First-principles data

We ran r2SCAN+rVV10 on Ag2HgSiTe2Se2 (space group Fmm2) and found that its V/N is 28.2 Å^3/atom.
Experimentally, HfGeS (P4/nmm) has a volume of 17.25 Å³/atom (diffraction). When tetragonal HfGeS (space group #129) is calculated with r2SCAN meta-GGA, the V/N is 17.4 Å^3/atom.
When hexagonal Mo2Ga2C (space group #194) is calculated with r2SCAN meta-GGA, the V/N is 14.4 Å^3/atom.
Experiment gives LaOBr (P4/nmm) a volume of 21.07 Å³/atom (diffraction). When LaOBr (space group P4/nmm) is calculated with r2SCAN meta-GGA, the V/N is 21.9 Å^3/atom.
When cubic AgCr4SnSe8 (space group #216) is calculated with r2SCAN meta-GGA, the V/N is 22.8 Å^3/atom.
As measured, PdSbSe (P213) has a volume of 21.08 Å³/atom (diffraction). We ran r2SCAN meta-GGA on cubic PdSbSe (space group #198) and found that its V/N is 21.7 Å^3/atom.
When Pt2Sn3 (P63/mmc) is measured, the volume is 21.08 Å³/atom (diffraction). We ran r2SCAN meta-GGA on Pt2Sn3 (space group P63/mmc) and found that its V/N is 21.6 Å^3/atom.
As measured, Bi2PdO4 (P4/ncc) has a volume of 15.68 Å³/atom (diffraction). When tetragonal Bi2PdO4 (space group #130) is calculated with r2SCAN meta-GGA, the V/N is 15.9 Å^3/atom.
When monoclinic NiMnO2F2 (space group #13) is calculated with r2SCAN+U, the V/N is 10.1 Å^3/atom.
When tetragonal calcium peroxide (space group #139) is calculated with r2SCAN meta-GGA, the V/N is 12.0 Å^3/atom.
We ran r2SCAN+rVV10 on monoclinic Bi2OF4 (space group #15) and found that its V/N is 13.7 Å^3/atom.
As measured, UO2F2 (R-3m) has a volume of 16.03 Å³/atom (diffraction). When rhombohedral uranyl fluoride (space group #166) is calculated with r2SCAN+rVV10, the V/N is 15.3 Å^3/atom.
When Ca4DyO(BO3)3 (space group Cm) is calculated with r2SCAN meta-GGA, the V/N is 12.3 Å^3/atom.
When orthorhombic Ba3ThSe7 (space group #44) is calculated with r2SCAN+rVV10, the V/N is 31.5 Å^3/atom.
We ran r2SCAN+U on triclinic CaLaMnSnO6 (space group #1) and found that its V/N is 12.5 Å^3/atom.
When FeSn2(BO3)2 (space group C2/m) is calculated with r2SCAN+U+rVV10, the V/N is 12.8 Å^3/atom.
We ran r2SCAN meta-GGA on CsZn4(BO3)3 (space group P2/c) and found that its V/N is 13.1 Å^3/atom.
We ran r2SCAN meta-GGA on CaZn2WN4 (space group Pmn21) and found that its V/N is 13.5 Å^3/atom.
We ran r2SCAN+rVV10 on MgHgTe2 (space group Pmn21) and found that its V/N is 34.0 Å^3/atom.
In the lab, CuS (P63/mmc) shows a volume of 16.82 Å³/atom (55 K, diffraction). We ran r2SCAN meta-GGA on covellite copper monosulfide (space group #194) and found that its V/N is 16.8 Å^3/atom.
Experimentally, CdS (F-43m) has a volume of 24.81 Å³/atom (diffraction). When hexagonal cadmium sulphide (space group #186) is calculated with r2SCAN+rVV10, the V/N is 25.0 Å^3/atom.
We ran r2SCAN+U on MgNiSnO4 (space group Imma) and found that its V/N is 11.5 Å^3/atom.
When trigonal SrPtF6 (space group #163) is calculated with r2SCAN meta-GGA, the V/N is 15.7 Å^3/atom.
We ran r2SCAN+U on triclinic MgV5O12 (space group #1) and found that its V/N is 13.4 Å^3/atom.